Measurements on MgWO4 (P2/c) find a refractive index of 2.016 (at 1064 nm, middle principal value, prisms). Calculations on MgWO4 (magnesium tungsten oxide) in C2/c with r2SCAN shifted to the HSE06 gap yield a refractive index at long wavelengths of 2.06, an electronic permittivity of 4.24, a refractive index at 589 nm of 2.11, a birefringence at long wavelengths of 0.147, a birefringence at 589 nm of 0.158 and a Abbe number of 31.
Calculations on ordered TiGa0.5Al0.5 in P4/mmm with DFT-r2SCAN yield a volume of 16 Å³ per atom.
Calculations on Ag3Hg2In3Te8 (silver mercury indium telluride) in P-4 with DFT-HSE06 yield a calculated band gap of 0.7 eV.
With r2SCAN+U, we obtain for Ba3Ti2VO9 (barium titanium vanadium oxide) in C2/m an electron density of states mass of 2.2 m_e, an effective density of conduction states at 300 K of 8.2e+19 per cm³, a distance to the next conduction band of its spin of 0.06 eV, a hole mass of 3.5 m_e, a hole density of states mass of 4.5 m_e and an effective density of valence states at 300 K of 2.4e+20 per cm³.
With r2SCAN+rVV10, we obtain for ordered K0.5Li0.5HgI3 in R-3 a field gradient's asymmetry (I) of 0.23, a quadrupole coupling size (I) of 933 MHz and a highest NQR line (I) of 277 MHz.
Calculations on intermetallic NbMnFe4 in F-43m with DFT-r2SCAN yield a formation energy of -0.1 eV per atom.
With DFT-r2SCAN, we obtain for intermetallic RhPtAg in P4/nmm an absorption of a small sphere in water (400 to 700 nm) of 11 μm²/μm³ and an absorption of a small sphere in water (700 to 1350 nm) of 2.2 μm²/μm³.
With DFT-r2SCAN, we obtain for CuSbF7 in Imma an electron mass (along a) of 3.7 m_e, an electron mass (along b) of 16 m_e and an electron mass (along c) of 45 m_e.
With r2SCAN+U, we obtain for Li2NiO3 (lithium nickel oxide) in C2/m a mean Bader charge (Li) of 0.90 e, a mean Bader charge (Ni) of 1.54 e and a mean Bader charge (O) of -1.11 e.
Calculations on ordered KBr0.2Cl0.8 in R-3m with DFT-HSE06 yield a calculated least direct gap of 5.89 eV, a calculated band gap with spin-orbit coupling of 5.73 eV and a calculated least direct gap with spin-orbit coupling of 5.73 eV.
With DFT-r2SCAN, we obtain for ordered Mg2IrSn0.5Ge0.5 in P-6m2 an elastic constant (C11) of 220 GPa, an elastic constant (C12) of 118 GPa, an elastic constant (C13) of 46.8 GPa, an elastic constant (C33) of 147 GPa and an elastic constant (C44) of 51.8 GPa.
With DFT-r2SCAN, we obtain for Na2MgCl4 (sodium magnesium chloride) in Pbam a bulk modulus of 30 GPa.